Calculated properties

* H4MnO2BrCl [Cm], +0.5% uniaxial strain along [010]: HSE06 hybrid DFT calculated energy band gap 4.64 eV
* BaCaTi2O6 [P4/mmm]: PBEsol+U calculated energy band gap 2.13 eV
* Ni8GeSi7 [Pm], +2% biaxial strain in the (100) plane: TPSS calculated energy band gap 0.00 eV
* HfTi4CN4 [Imm2]: DFT (PBEsol) calculated energy band gap 0.00 eV
* WTi2CrN4 [P-3m1], on the lattice of WMo2CrN4: revPBE calculated energy band gap 0.00 eV
* SrCd2As2 [P-3m1], on the lattice of SrCd2Sb2: DFT-LDA calculated energy band gap 0.00 eV
* WZ InAs, at 3 GPa: PBEsol0 calculated energy band gap 0.82 eV; vs measured: InAs (wurtzite, P63mc): band gap 0.44 eV (nanostructure, 300 K, polarized photocurrent spectroscopy)
* WMoS4 [P-6m2], +1.5% uniaxial strain along [0001]: HSE06@PBE calculated energy band gap 1.49 eV; vs measured: unstrained WMoS4 (alloy, P63/mmc): band gap 1.4 eV (photoluminescence at ambient conditions)